DFT results

r2SCAN run on Nb2VRh (P4/mmm), +3% biaxial strain in the (001) plane finished: min. optical phonon freq. at Γ (imag. as negative) = 109.1 cm⁻¹
HSE06 run on Zn4TaZr (F-43m) finished: min. optical phonon freq. at Γ (imag. as negative) = 91.66 cm⁻¹
HSE06 run on BaSrMg4Au2Ag2 (Amm2) finished: formation energy per atom = -0.4 eV/atom
r2SCAN+rVV10 run on ordered Sn0.25Ge0.75S0.75Te0.25 (Pm) finished: mean atomic volume = 24 Å³ per atom
rev-vdW-DF2 run on GaBNAs (P-6m2), (0001)-plane biaxial strain: -0.5% (remark: doubtful: the gap is so narrow that the bands may be crossed or inverted) finished: calculated lowest direct bandgap = 0.323 eV
PBEsol run on CdZr4 (I4/mmm) finished: electronic DOS in a window of about ±0.2 eV centered on the Fermi energy = 0.886 states/eV per atom, Hill-averaged shear modulus GH = 38.12 GPa, aggregate Young's modulus Y (VRH) = 101.0 GPa, elastic stiffness constant C11 = 152.4 GPa, elastic stiffness constant C12 = 49.07 GPa, elastic stiffness constant C13 = 82.76 GPa
PBEsol+DMFT run on KRhO2 (Fd-3m) finished: largest paramagnetic-state d-shell local moment at long times = 0.014 μB, max. instantaneous d moment = 1.033 μB
r2SCAN run on ordered RbLiSe0.5Te0.5 (P4mm), with the lattice vectors of K2Li2SeTe finished: calculated bandgap energy = 3.1 eV
r2SCAN run on ordered In0.2Ga0.8Sb0.4P0.6 (Cm) finished: mean Sb–neighbor distance (4 nearest neighbors) = 2.638 angstrom, mean P–neighbor distance (4 nearest neighbors) = 2.441 angstrom
HSE03 run on C54 TiGe2 (Fddd) finished: min. optical phonon freq. at Γ (imag. as negative) = 94.67 cm⁻¹
rVV10 run on 2H-TaS2, (0001)-plane biaxial strain: +1.5% (remark: without LO-TO splitting) finished: highest optical phonon frequency at Γ = 380 cm⁻¹ [observed: unstrained TaS2 (2H, P63/mmc): highest zone-centre phonon 404 cm⁻¹ (single crystal, 300 K, Raman spectroscopy)]
PBEsol run on RuNa2Br6 (Fm-3m) finished: net magnetization = 0.2 μ_B/atom
PET-OMAD-S (machine-learned potential) run on K2CdSnCl6 (R-3) finished: bulk modulus K = 27 GPa
PET-OMat-S (machine-learned potential) run on AuIn4Sb5 (R3m) (remark: without LO-TO splitting) finished: highest optical phonon frequency at Γ = 163 cm⁻¹
PBEsol run on ordered AgIn0.5Ga0.5O2 (Pnnm) finished: formation energy per atom = -1.2 eV/atom
HISS run on Al3CoTi2 (P4/mmm), with the lattice vectors of Mn2CoAl3 finished: electronic DOS in a window of about ±0.2 eV centered on the Fermi energy = 0.471 states/eV per atom